Computed values

With WC, we obtain for tetragonal CuNaO in P4/mmm a calculated band gap of 0.29 eV.
With DFT (PBE), we obtain for monoclinic Si₃CO₈ in C2/m (at 4 GPa) a calculated band gap of 3.23 eV.
With HSE06@PBE, we obtain for rhombohedral ZnPbSeTe in R3m (on the lattice of PbSnSeTe) a calculated band gap of 0.97 eV.
Calculations on tetragonal Ta₂BaLi₂O₇ in I4/mmm (+1.5% uniaxial strain along [110], other dimensions held) with r2SCAN meta-GGA yield a calculated band gap of 2.65 eV.
Calculations on trigonal ordered Mg₀.₅Zn₀.₅O in P3m1 (+1% biaxial strain in the (0001) plane) with GW (G0W0 from PBE) yield a calculated band gap of 3.38 eV. Measurements on Mg0.5Zn0.5O (alloy, P63mc) find a band gap of 4.5 eV (film).
Calculations on cubic double perovskite barium yttrium niobate (on the lattice of Ba2ScNbO6) with r2SCAN meta-GGA yield a calculated band gap of 3.64 eV. When unstrained Ba2YNbO6 (Fm-3m) is measured, the band gap is 3.8 eV (powder, diffuse reflectance).
Calculations on HfPN3 in Amm2 with GLLB-SC yield a calculated band gap of 2.42 eV.
Calculations on cubic hafnium dioxide with revPBE yield a calculated band gap of 3.88 eV. Experimentally, HfO2 (phase not stated) has a band gap of 5.8 eV.
With PBE+D3, we obtain for trigonal ordered InP₀.₅Sb₀.₅ in P3m1 (-1% biaxial strain in the (0001) plane) a calculated band gap of 0.00 eV.
Calculations on tetragonal barium titanium oxide (+0.5% uniaxial strain along [100]) with r2SCAN meta-GGA yield a calculated band gap of 2.22 eV. In the lab, unstrained BaTiO3 (tetragonal, P4mm) shows a band gap of 3.3 eV.
With SCAN, we obtain for alpha-germanium a calculated band gap of 0.15 eV.
With DFT-LDA, we obtain for orthorhombic Co₆RhRu in Pmm2 (+5.4% shear strain between [010] and [001]) a calculated band gap of 0.00 eV.